| compound | space group | case | functional | remark | magnetic moment [μB/atom] | expt. |
|---|---|---|---|---|---|---|
| monoclinic ordered NiCl₁.₅Br₀.₅ | C2/m | +1% (001) biaxial strain | rev-vdW-DF2 | - | 0.67 | - |
| rhombohedral CrZrCN | R3m | -1.5% (0001) biaxial strain | PBE | not the ground state | 0.54 | - |
| monoclinic VTi₂ZrN₄ | P2/m | +2% biaxial strain parallel to (010), zero out-of-plane strain | PBEsol | - | 0.09 | - |
| tetragonal BaCo₂As₂ | I4/mmm | - | PBE | - | 0.17 | - |
| orthorhombic MoMnN | Fdd2 | - | PBE | - | 0.75 | - |
| monoclinic Ca₂Fe₂Ge | C2 | - | PBE | - | 0.00 | - |
| A-site-ordered perovskite BaLaCo₂O₆ | P4/mmm | - | PBE | doubtful | 0.44 | saturation moment per atom = 0.4 μB (5 K, SQUID magnetometry) |
| MoCo9 | P-6m2 | +1.6% biaxial strain in the (0001) plane | revPBE | - | 1.36 | - |
| B2 NiMn | Pm3̄m | - | PBE | - | 2.19 | - |
| hexagonal chromium(III) phosphide (CrP) | P6₃/mmc | wurtzite input cell | PBEsol | - | 0.57 | - |
| orthorhombic CdVO₃ | Cmmm | - | B3LYP | - | 0.20 | CdVO3 (Pnma): net moment = 0.2 μB/atom (roughly, at 2 K, by SQUID magnetometry, on a polycrystal) |
| RbCuMnN2 | P-4m2 | - | PBE | - | 0.60 | - |
| rhombohedral NbReS₄ | R3m | under 1.5 GPa | LDA | - | 0.00 | - |
| rhombohedral Li₈VO₆ | R3̄ | +2% (0001) biaxial strain | PBEsol | - | 0.07 | - |
| rhombohedral MnFe₂Al | R3̄m | +2% (112̄0) biaxial strain | revPBE | - | 0.00 | unstrained MnFe2Al (L2_1, Fm-3m): saturation moment per atom = 0.395 μB |
| CrMn4Co10Si5 | R-3m | - | PBE | - | 1.20 | - |
| gamma′-tetracobalt nitride | - | - | WC | - | 1.22 | - |
| monoclinic Na₂MnSnTe₄ | Cm | +3.6% shear deformation between [010] and [100] | PBE | - | 0.44 | - |
| VSnS3Se | P3m1 | +2.4% shear strain between [11-20] and [1-100] | PBE+D3(BJ) | - | 0.17 | - |
| hexagonal Hf₅CoBi₃ | P6₃/mcm | - | PBE | - | 0.00 | - |
| trigonal VPtSe₄ | P3̄m1 | - | r²SCAN+rVV10 | - | 0.20 | - |
| Sr2GaMnO5F | Pmmm | - | PBE | not the ground state | 0.30 | - |
| tetragonal Fe₂CoNi | P4/mmm | fixed Fe₂CoPd cell | PBE | - | 1.90 | - |
| 1144-type RbCaFe₄As₄ | - | - | PBE | - | 0.00 | - |
| manganotapiolite (manganese(II) tantalate) | - | - | PW91+U | - | 0.56 | - |
| tetragonal CsRbMnHgF₆ | I4̄m2 | - | PBEsol | - | 0.30 | - |
| cubic Ba₂CaIrO₆ | Fm3̄m | - | PW91 | not the ground state | 0.28 | - |
| CdMnSe2 | C2/m | +1% biaxial strain in the (010) plane | PW91 | - | 0.00 | - |
| cubic Fe₇Co | Im3̄m | - | LAK | - | 2.65 | - |
| Co2PtPd2Ni3 | Pmm2 | - | PBEsol | - | 0.88 | - |
| orthorhombic NdGeSi | Imma | -4.5% (001) biaxial strain | r2SCAN | - | 1.11 | - |
| rhombohedral Co₃Ag₃Sn₂ | R3m | ferromagnetic | LDA | - | 0.47 | - |